First-principles data

With SCAN+rVV10, we obtain for trigonal Hg3Se4Te2Zn3 (P3m1) (-3% [0001] uniaxial strain) (remark: doubtful: the gap is so narrow that the bands may be crossed or inverted) a calculated band gap of 0.02 eV.
Calculations on rhombohedral Hf2RhV3 (R-3m) with r2SCAN meta-GGA yield an a-axis length of 5.132 angstrom, a c lattice constant of 12.71 angstrom, a volumetric mass density of 10.52 g/cm3, an average nearest-neighbor distance of 2.718 angstrom, a smallest first-neighbour distance of hafnium of 3.010 angstrom and a longest Hf–neighbour distance in the first coordination sphere of 3.175 angstrom.
With DFT (PBEsol), we obtain for Mg2Hg2Se3S (Pm) (remark: doubtful) a mh* (harmonic average over directions) of 0.572 m₀.
Calculations on monoclinic HfPtS8Zr2 (P2/m) with SCAN+rVV10 yield an average volume per atom of 21.5 A^3/atom.
Calculations on monoclinic C2H3AgClN (P21/m) (P = 0.5 GPa) with HSE06+D3 yield an effective mass of electrons of 1.78 m₀.
Experiment gives unstrained Cs2UO2Cl4 (C2/m) a volume of 28.58 Å³/atom (100 K, diffraction). Calculations on Cs2UO2Cl4 (C2/m) (+1.5% biaxial strain in the (010) plane) with PET-OMat-S+D3(BJ) (machine-learned potential) yield an average volume per atom of 29.8 A^3/atom.
With BEEF-vdW, we obtain for rhombohedral Cr2ILiO6 (R3) a magnetic moment per atom of 0.00 μ_B/atom.
Experiment gives unstrained CdSe (P63mc) a hole mass of 0.6 m_e. Calculations on zinc-blende cadmium(II) selenide (F-43m) (+0.8% equibiaxial strain in (110)) with AM05 yield a mh* (harmonic average over directions) of 0.158 m₀, an E_strain of 0.843 meV/atom and an avg. in-plane stress (+ = tension) of 0.622 GPa.